DFT results

- trigonal InB5As2Sb4 (space group P3m1, #156): WC electronic density of states near the Fermi level (within about 0.4 eV) 0.104 states/eV per atom
- hexagonal Zr4InAlC2 (space group P-6m2, #187): PET-OMat-S (machine-learned potential) G_H 77.71 GPa, Young's modulus (Voigt–Reuss–Hill average) 189.7 GPa, single-crystal elastic constant C11 228.1 GPa, single-crystal elastic constant C12 66.93 GPa, single-crystal elastic constant C13 51.96 GPa, single-crystal elastic constant C33 222.1 GPa
- monoclinic Fe2PtNi (space group P2/m, #10): optB88-vdW net spin moment 1.58 μ_B/atom
- rhombohedral In5PAs4 (space group R3m, #160): LDA E_form -0.21 eV atom⁻¹
- Mg2ZnO3 (space group P-3m1), +1% biaxial strain in the (11-20) plane, other dimensions held: PBEsol ε_s 15.2
- tetragonal Ba2Sc2MnO6 (space group I4/mmm, #139): PBEsol E_form -2.61 eV atom⁻¹
- fluorite-type PtSn2 (space group Fm-3m): PBE mean atomic volume 23.9 Å³/atom [observed: volume 22.25 Å³/atom (diffraction)]
- rhombohedral Ta2NbVC3 (space group R3m, #160), at a pressure of 5 GPa: MACE-MPA-0 (machine-learned potential) mean atomic volume 11.6 Å³/atom
- orthorhombic SrNbNi2Ga2 (space group Imm2, #44), at a pressure of 0.5 GPa: PBE lattice parameter along the a axis 3.691 angstrom, cell parameter along the b axis 8.172 angstrom, c-axis lattice parameter 7.270 angstrom, mass per unit volume 6.624 g/cc, nearest-neighbor distance averaged over all atoms 2.578 angstrom, avg. NN distance at the Nb site (8 neighbors) 2.659 angstrom
- NiAs-type SnCu, uniaxial [0001] strain of -4.5%: r²SCAN+SOC mean atomic volume 18.1 Å³/atom [observed: unstrained SnCu (P63/mmc): volume 19.33 Å³/atom (diffraction)]
- tetragonal RuCoNiSi6 (space group I4mm, #107): SevenNet-0 (machine-learned potential) mean atomic volume 13.8 Å³/atom
- PtSTe (space group F-43m): PBEsol mass per unit volume 7.953 g/cc, nearest-neighbor distance averaged over all atoms 2.485 angstrom, lattice parameter along the a axis 10.58 angstrom, avg. NN distance at the Pt site (3 neighbors) 2.398 angstrom
- rock-salt CdTe (space group Fm-3m): CHGNet 0.3.0 (machine-learned potential) G_H 3.10 GPa, Young's modulus (Voigt–Reuss–Hill average) 9.10 GPa, single-crystal elastic constant C11 48.79 GPa, single-crystal elastic constant C12 48.27 GPa, single-crystal elastic constant C44 9.10 GPa, ν (Hill average) 0.469 [observed: CdTe (F-43m): shear modulus 14.2 GPa, Young's modulus 38.4 GPa; CdTe (zincblende, F-43m): Poisson's ratio 0.41]
- orthorhombic Ga2Al2SbPAs2 (space group Ama2, #40): LDA hole effective mass (harmonic mean over directions) 0.148 m₀
- cubic MnNi2P (space group Fm-3m, #225): PBE E_form -0.20 eV atom⁻¹
- monoclinic TiGe2O6 (space group C2, #5): PBE mean atomic volume 15.8 Å³/atom
- Sn2CO2, 2D sheet, in-plane ε_xx = ε_yy = +1.5%: PBEsol minimum optical phonon frequency ω_min at the Γ point (imaginary modes negative) 112.5 1/cm
- tetragonal NaCuO (space group I4/mmm, #139): PBEsol mean atomic volume 15.0 Å³/atom [observed: volume 15.27 Å³/atom (diffraction)]
- triclinic HfZr3O8 (space group P1, #1), uniaxial [001] strain of +1.5%: PBE mean atomic volume 12.0 Å³/atom
- monoclinic Hf3NbO8 (space group P2/m, #10): MACE-MPA-0 (machine-learned potential) minimum optical phonon frequency ω_min at the Γ point (imaginary modes negative) -41.91 1/cm
- FeSb3 (space group Im-3), -0.8% uniaxial strain along [111]: PBE electronic density of states near the Fermi level (within about 0.4 eV) 0.735 states/eV per atom, near-E_F spin polarization -68.47 %, largest local spin magnetic moment μ_spin 1.006 Bohr magnetons, strain energy 0.451 meV per atom, uniaxial normal stress (compression negative) -0.731 GPa
- NiAl (space group R-3m), on the lattice of NiPt: PBE net spin moment 0.00 μ_B/atom
- rhombohedral Sc2GaAlO6 (space group R3, #146), at the lattice parameters of Sc2InAlO6: PBE single-crystal elastic constant C33 168.3 GPa, single-crystal elastic constant C44 38.94 GPa, ν (Hill average) 0.283, speed of sound (longitudinal, polycrystalline) 6.454 km s⁻¹, S-wave velocity of the polycrystalline material 3.550 km s⁻¹, Debye temperature (elastic) 523.7 K
- cubic Cu4SnSiO8 (space group F-43m, #216): PBE calculated energy band gap 0.00 eV